Calculated properties

Calculations on Pt3SSe5 in P3m1 (ε_biax = +1% in the (0001) plane) with PBE+D3(BJ) yield an electronic density of states near the Fermi level (within about 0.2 eV) of 0.226 states/eV per atom, an energy relative to the unstrained structure of 2.194 meV per atom and an average of the two in-plane principal stresses (tension taken as positive) of 1.907 GPa.

Calculations on defect chalcopyrite CdAl2Se4 in I-4 (+0.8% biaxial strain in the (001) plane) with DFT (PBEsol) yield a volume per atom of 25.5 Å3/atom. As measured, unstrained CdAl2Se4 (I-4) has a volume of 25.20 Å³/atom (diffraction).

Calculations on SrYIr4C4 in F222 with DFT (PBEsol) yield a volume per atom of 14.0 Å3/atom.

With GW (G₀W₀@PBE), we obtain for 1T-HfS2 in P-3m1 (ε_biax = -1.2% in the (0001) plane) a calculated E_gap of 1.76 eV. In experiments on unstrained HfS2 (1T octahedral layered, P-3m1), the band gap is 1.96 eV.

Calculations on SnSiGe2 in R3m with PBEsol+SOC (remark: doubtful: it includes the strain energy of another functional's geometry) yield a formation enthalpy of 0.08 eV atom⁻¹.

With AM05, we obtain for Cu2GaInO4 in P-3m1 an electron effective mass m* of 0.43 mₑ.

Calculations on ScB3N4 in Pmm2 (in the unit cell of AlB3N4) with PBE+D3(BJ) yield an avg. NN distance r_NN of 1.491 Å and a mean distance between the scandium site and the 3 closest atoms of 1.756 Å.

With r2SCAN meta-GGA, we obtain for TiTa in P-3m1 an electronic density of states near the Fermi level (within about 0.2 eV) of 1.333 states/eV per atom and a ⟨v_F⟩ of 3.039 10⁵ m/s.

With HSE06@PBE, we obtain for InGaN2 in P3m1 (-0.5% [11-20] uniaxial strain) a calculated E_gap of 1.34 eV. In the lab, In0.5Ga0.5N (alloy, wurtzite, P63mc) shows a band gap of 1.75 eV (film, 295 K, optical absorption).

Calculations on MgSnAs2 in R3m with DFT (PBE) (remark: doubtful) yield an electronic density of states near the Fermi level (within about 0.2 eV) of 0.065 states/eV per atom.

Calculations on a 2D sheet of WMoTe4 with DFT (PBE) (remark: without LO-TO splitting) yield a top zone-centre optical mode of 278 cm-1.

Calculations on FeCoNi in P2/m (+1.6% strain along the [001] axis, no transverse cell relaxation) with WC yield an electronic density of states near the Fermi level (within about 0.2 eV) of 0.841 states/eV per atom, a spin polarisation near the Fermi level of -61.44 % and a maximum atom-resolved spin moment of 2.673 Bohr magnetons.

Calculations on FeCoB2 in Pmn21 with rSCAN yield an electronic density of states near the Fermi level (within about 0.2 eV) of 0.431 states/eV per atom, a spin polarisation near the Fermi level of -57.62 % and a maximum atom-resolved spin moment of 1.716 Bohr magnetons.

Calculations on TaMoS2Se2 in P-6m2 with LAK yield an electronic density of states near the Fermi level (within about 0.2 eV) of 0.418 states/eV per atom.

Calculations on BaAl2TiO6 in I-42m with rigid-ion Morse (force field) yield a volume per atom of 11.1 Å3/atom.

Calculations on NbZrGe2O8 in P-4m2 with MACE-MPA-0 (machine-learned potential) yield a lowest optical-branch frequency at the BZ center (negative for an imaginary mode) of -103.4 cm-1.